tetragonal Ga3 N8 Sc5 in P4mm, tetragonal was studied in HSE, where its computed band-gap energy equals 1.44 eV.
ZrSn3S4Se4 in P3m1 was studied in r²SCAN+D3(BJ), where its computed band-gap energy equals 0.68 eV.
Within DD-r²SCANH+SOC, tetragonal La1 O4 V1 in I4<sub>1</sub>/a, tetragonal (on the lattice of LaTaO4) is found to have a computed band-gap energy of 5.43 eV. Measurements on unstrained La1 O4 V1 (monoclinic monazite, P21/c) find a band gap of 3.5 eV (powder).
cristobalite-type BAsO<sub>4</sub> (-2.4% biaxial strain in the (110) plane) was studied in GW (G0W0 from r²SCAN), where its computed band-gap energy equals 8.00 eV.
Within GW (G0W0 from r²SCAN), BAl3P2As2 in Pmm2 is found to have a computed band-gap energy of 1.57 eV.
Within HSE, monoclinic La6 S1 Sb3 Se2 in C2/m, monoclinic (+1.5% uniaxial strain along [010]) is found to have a computed band-gap energy of 0.00 eV.
orthorhombic Mo2 Nb1 Rh1 in Ama2, orthorhombic was studied in vdW-DF-cx, where its computed band-gap energy equals 0.00 eV.
Within HSE, trigonal Be1 H1 Sb1 Sr1 in P3m1, trigonal (+3% uniaxial strain along [0001]) is found to have a computed band-gap energy of 1.90 eV.
Within MGGAC, 1T-VSe<sub>2</sub> is found to have a computed band-gap energy of 0.00 eV.
Within AM05, tetragonal Ag1 In1 Sn2 in P4/mmm, tetragonal (+4.5% shear strain between [100] and [001]) is found to have a computed band-gap energy of 0.00 eV.
Within GW (G0W0 from r²SCAN), monoclinic Ca1 Pb1 Sr2 Te4 in P2/m, monoclinic (+1.5% uniaxial strain along [001], other dimensions held) is found to have a computed band-gap energy of 2.97 eV.
rhombohedral Al5 W1 in R32, rhombohedral (+1.2% uniaxial strain along [1-100]) was studied in HSE, where its computed band-gap energy equals 0.00 eV.
tetragonal Ga1 In1 N2 in P-4m2, tetragonal (at 15 GPa) was studied in B3PW91, where its computed band-gap energy equals 2.08 eV. In experiments on In0.5Ga0.5N (alloy, wurtzite, P63mc), the band gap is 1.75 eV (film, 295 K, optical absorption).
tetragonal Ge1 Se4 Sn1 in I-4, tetragonal was studied in HSE, where its computed band-gap energy equals 2.36 eV.
trigonal Al2 As1 B1 P2 in P3m1, trigonal (+1% biaxial strain in the (0001) plane) was studied in TASK, where its computed band-gap energy equals 1.71 eV.
Within HSE, La2ZrInO in P4/mmm is found to have a computed band-gap energy of 0.00 eV.
monoclinic Mg1 O6 Sr2 Te1 in C2/m, monoclinic was studied in mBJ, where its computed band-gap energy equals 4.44 eV.
Within HSE, orthorhombic Ir1 P1 S1 in Pmn2<sub>1</sub>, orthorhombic is found to have a computed band-gap energy of 1.96 eV.
Within HSE, chalcopyrite-type ZnGeP<sub>2</sub> is found to have a computed band-gap energy of 1.91 eV. In the lab, it shows a band gap of 2.2 eV (chalcopyrite, 298 K).
monoclinic Ca1 Ge1 Mg1 Si2 in Pm, monoclinic was studied in GGA-PBEsol, where its computed band-gap energy equals 0.00 eV.
Within HSE, rhombohedral Cs1 K1 O1 in R3m, rhombohedral is found to have a computed band-gap energy of 1.88 eV.
Within DD-RSH-CAM+SOC, orthorhombic Bi<sub>2</sub>S<sub>3</sub> (-2.4% uniaxial strain along [001], other dimensions held) is found to have a computed band-gap energy of 1.36 eV. As measured, unstrained Bi2S3 (orthorhombic, Pnma) has a band gap of 1.3 eV.
triclinic Br3 Ca1 in P-1, triclinic (on the lattice of SrBr3) was studied in HSE, where its computed band-gap energy equals 2.74 eV.
Within HSE, CsKAg2ZrS4 in P2 (-1.2% biaxial strain in the (010) plane) is found to have a computed band-gap energy of 2.95 eV.
Within evGW0@r²SCAN, trigonal C3 Si2 Ti1 in P3m1, trigonal is found to have a computed band-gap energy of 1.82 eV.
Within GW (G0W0 from PBEsol), rhombohedral S1 Se4 Zn5 in R3m, rhombohedral (+2.4% biaxial strain in the (11-20) plane, other dimensions held) is found to have a computed band-gap energy of 2.15 eV. Experimentally, ZnS0.2Se0.8 (P63mc) has a band gap of 2.84 eV (nanostructure, UV-vis absorption edge).
trigonal Ta1 Ti2 W3 in P3m1, trigonal was studied in HSE, where its computed band-gap energy equals 0.00 eV.
zinc-blende InSb (+3% biaxial strain in the (111) plane) was studied in WC, where its computed band-gap energy equals 0.00 eV. Measurements on unstrained InSb (zincblende, F-43m) find a band gap of 0.17 eV (300 K).
Within HISS, orthorhombic Hf1 O8 Sn3 in Immm, orthorhombic is found to have a computed band-gap energy of 4.64 eV.
Within HSE, Ti2VAu in Ama2 is found to have a computed band-gap energy of 0.00 eV.
InBN2 in P-4m2 (+3% uniaxial strain along [001], other dimensions held) was studied in GGA-PBEsol, where its computed band-gap energy equals 0.53 eV.
Within PBE0, SnH in R-3m (remark: doubtful) is found to have a computed band-gap energy of 1.01 eV.